First-principles data

RuCuAl2 (space group P4/mmm) was studied in PBEsol, where its volume per atom equals 13.0 Å^3/atom.

double perovskite Ba2CoMoO6 (at 4.5 gigapascals) was studied in PBE, where its DOS near EF (about ±0.2 eV) equals 0.446 states/eV per atom, its spin polarisation of the electronic states near the Fermi level equals -99.72 % and its highest spin magnetic moment among all atomic sites equals 2.590 μ_B. As measured, Ba2CoMoO6 (Fm-3m) at ambient pressure has an ordered moment of 2 μB (for Co, 4 K, neutron diffraction).

Ti3Al4 (space group C2/m) was studied in PBE, where its volume per atom equals 16.3 Å^3/atom.

TaWCSi (space group C2/m, No. 12) (+1.2% (001) biaxial strain) was studied in MACE-MPA-0 (machine-learned potential), where its elastic strain energy equals 4.834 meV per atom and its average in-plane stress (tensile positive) equals 4.912 GPa.